compound & symmetry & case & experiment & functional & remark & result \\
\hline
monoclinic intermetallic NbNi$_2$ & C2/m & - & - & PBEsol+DMFT & - & theoretical bandgap energy 0.00 eV \\
cubic intermetallic ZnYScAl & F-43m & - & - & HSE06 & - & D(E) averaged from about 0.2 eV below to about 0.2 eV above E$_F$ 0.421 states/eV per atom; mean magnitude of the group velocity on the Fermi surface 4.975 10⁵ m/s; G$_H$ 48.26 GPa; Young's modulus (Voigt–Reuss–Hill average) 118.1 GPa; C$_{11}$ 103.5 GPa; C$_{12}$ 55.18 GPa \\
cubic KNa$_2$P (potassium sodium phosphide) & Fm-3m & - & - & LDA & - & C$_{44}$ 20.90 GPa; ν$_{VRH}$ 0.243; isotropic aggregate V$_P$ 4.878 km/s; v$_t$ (polycrystal) 2.843 km/s; Debye temperature Θ$_D$ from the average sound velocity 336.9 K \\
tetragonal intermetallic Mg$_2$PtZn & P4/mmm & - & - & r²SCAN & - & formation energy -0.52 eV per atom \\
cubic intermetallic ScNbCr$_4$ & F-43m & - & - & PBEsol & - & formation energy 0.00 eV per atom \\
orthorhombic Ti$_2$Rh$_4$SiGe & Cmmm & - & - & HSE06 & - & lowest optical-branch frequency at the BZ center (negative for an imaginary mode) 14.60 1/cm \\
cubic intermetallic ZrNb & Pm-3m & - & - & mBEEF & - & D(E) averaged from about 0.2 eV below to about 0.2 eV above E$_F$ 1.870 states/eV per atom; mean magnitude of the group velocity on the Fermi surface 4.302 10⁵ m/s \\
alpha-PbO$_2$ & Pbcn & uniaxial strain ε = +1% along [100] & unstrained PbO2 (P42/mnm): highest zone-centre phonon = 653 cm⁻¹ (Raman) & r²SCAN & without LO-TO splitting & top zone-centre optical mode 620 1/cm \\
hexagonal NaAlAsH & P6$_3$mc & in the unit cell of NaAlPH & - & r²SCAN & - & lowest optical-branch frequency at the BZ center (negative for an imaginary mode) 67.06 1/cm \\
tetragonal intermetallic AgAu$_5$Zn$_2$ & I4/mmm & - & - & r²SCAN & without LO-TO splitting & top zone-centre optical mode 179 1/cm \\
TiAl3-type NbGa$_3$ & - & uniaxial strain ε = -0.8% along [001] & - & PET-OMat-S (machine-learned potential) & - & strain energy per atom 0.867 meV atom⁻¹; uniaxial stress (tension positive) -2.146 GPa \\
orthorhombic intermetallic Sr$_2$PtAl & Amm2 & - & - & PET-MAD-S 1.6 (machine-learned potential) & without LO-TO splitting & top zone-centre optical mode 295 1/cm \\
LiNbO3-type MgTiO$_3$ & - & uniaxial strain ε = -1% along [0001] & unstrained MgTiO3 (R-3): volume = 10.25 Å³/atom (diffraction) & r²SCAN & - & V/N 10.1 A^3/atom \\
trigonal Ce$_2$O$_2$Se & P-3m1 & - & - & PBEsol & without LO-TO splitting & top zone-centre optical mode 360 1/cm \\
tetragonal zircon BiVO$_4$ & - & - & BiVO4 (monoclinic scheelite): static permittivity = 68 (ceramic, at microwave frequency) & r²SCAN & doubtful: two programs disagree under PBEsol & static ε$_r$ 50.9 \\
trigonal Ga$_2$AlN$_2$As & P3m1 & - & - & r²SCAN & without LO-TO splitting & top zone-centre optical mode 711 1/cm \\